compound; symmetry; measured; method; result
(0001)-oriented rhombohedral Mn3CoSi4 surface; R3; -; r2SCAN; surface energy 1.98 J/m2
In8As7P; F-43m; -; HSE06; formation energy -0.34 eV/atom
rhombohedral Al3O3N; R-3m; -; AFQMC on cohesion (against r²SCAN); correction by AFQMC to the cohesive energy 0.02 eV per atom
CuAl5S8 thiospinel; -; -; r2SCAN; "shear modulus 51 GPa; Young's modulus 130 GPa"
tetragonal TlNi2S2; I4/mmm; volume 18.36 Å³/atom (diffraction); r2SCAN; volume 18.4 Å³/atom
monoclinic NaBaBO3; C2/m; volume 13.51 Å³/atom (diffraction); r2SCAN; volume 13.5 Å³/atom
cubic Ti8ON7; Fm-3m; -; r²SCAN+DMFT at 600 K, paramagnetic; "mass enhancement by DMFT 1.20; electronic heat capacity coefficient γ by DMFT, per formula unit 18.3 mJ/(mol K²); instantaneous local moment by DMFT 1.427 μB; lasting local moment by DMFT 0.09 μB; paramagnet's gap by DMFT 0.0 eV"
trigonal Fe2Co3Ge; P-3m1; -; r²SCAN with spin-orbit coupling in second variation; orbital moment of the most magnetic atom in r2SCAN 0.042 μB